Formula, Symmetry, System, Functional, Remark, Result, observed
PbAuAgO2, C2/c, -, PBEsol, -, me* 0.41 m_e, -
ordered Cd0.4Zn0.6Se, I-4m2, -, r2SCAN, -, lattice parameter along the a axis 4.116 Å; c 29.56 Å; ρ 5.410 g/cc; mean nearest-neighbor separation 2.518 Å, -
GaCuO2, C2, atomic ordering with C2 symmetry, PBEsol, -, ΔHf -1.19 eV per atom, -
Lu2Pb2O5, P4/mmm, -, HISS+SOC, doubtful: the cell is unstable against strain in DFT, stiffness matrix element C11 111.1 GPa; stiffness matrix element C12 222.5 GPa; stiffness matrix element C13 73.91 GPa; stiffness matrix element C33 142.5 GPa; stiffness matrix element C44 24.18 GPa, -
Co2RuTa, P4/mmm, +2.4% uniaxial deformation along [100], r2SCAN, -, "density of states within about 0.2 eV of the Fermi energy 0.906 states/eV per atom; mean carrier speed at the Fermi energy 3.408 10⁵ m/s; ΔE vs. the undeformed cell 4.811 meV per atom; σ (uniaxial, tension positive) 5.234 GPa", -
rock-salt GaSb, -, -, WC, -, ΔHf 0.02 eV per atom, "GaSb (zincblende, F-43m): formation enthalpy = -44 kJ/mol (298 K)"
InNa3Cl6, R-3, -, WC, -, isotropic shear modulus μ (Hill approximation) 9.68 GPa; modulus of elasticity (Hill average) 25.11 GPa; stiffness matrix element C11 31.93 GPa; stiffness matrix element C12 14.78 GPa; stiffness matrix element C13 14.28 GPa, -
ZnBeTe2, P-4m2, ε_biax = -1.5% in the (001) plane, PBEsol, -, calculated E_gap 1.45 eV, -
Sc2GeO4, Fd-3m, -, PBEsol, -, V/N 13.0 A^3/atom, -
RbHg2ScTe4, I222, -, PET-OMAD-S+D3(BJ) (machine-learned potential), -, ΔHf -0.50 eV per atom, -
Zr4NO, I4_1md, -, LDA, doubtful: it includes the strain energy of another functional's geometry, ΔHf -1.81 eV per atom, -
HfPtS4, P2/m, -, vdW-DF-C09, -, orientationally averaged effective hole mass (harmonic average) 0.656 m_e, -
EuCuAs, P4/nmm, -, PBEsol, -, V/N 19.5 A^3/atom, -
InAg6Ni3Sb, Cm, -1% uniaxial deformation along [010], SOGGA, -, density of states within about 0.4 eV of the Fermi energy 0.537 states/eV per atom, -
SnHf2In4O12, P1, -, PET-MAD-S 1.6 (machine-learned potential), -, V/N 12.2 A^3/atom, -
ordered Sn0.25Ge0.75Se0.5Te0.5, R3m, "[1-100] axis strained by -2.25%, remaining dimensions unchanged", rev-vdW-DF2, doubtful: the gap is so narrow that the bands may be inverted, orientationally averaged effective hole mass (harmonic average) 0.161 m_e, -
CrVTi, Imma, lattice parameters set to TiTaCr values, HSEsol, -, calculated E_gap 0.00 eV, -
CrTa2S6, P-31m, -, r2SCAN+D3(BJ), -, density of states within about 0.2 eV of the Fermi energy 0.279 states/eV per atom; spin polarisation near the Fermi level -79.07 %; highest spin moment of any atom 2.695 μB, -
BiFeTe, P2_1/c, -, r2SCAN, -, orientationally averaged effective hole mass (harmonic average) 0.501 m_e, -
ScKSeTe, R3m, -, r2SCAN, -, orientationally averaged effective hole mass (harmonic average) 0.358 m_e, -
SiO2, Ama2, under 4 GPa pressure, r2SCAN, -, V/N 13.4 A^3/atom, SiO2 (P3221) at ambient pressure: volume = 12.54 Å³/atom (diffraction)
Al4Co5Ge, P4/mmm, treated as non-magnetic, BEEF-vdW, -, density of states within about 0.4 eV of the Fermi energy 0.632 states/eV per atom, -
Au3Cu, Pm-3m, -, LAK, -, mean carrier speed at the Fermi energy 9.609 10⁵ m/s, -
GaAsS4, I-4, -, HSE06, -, me* 0.92 m_e, -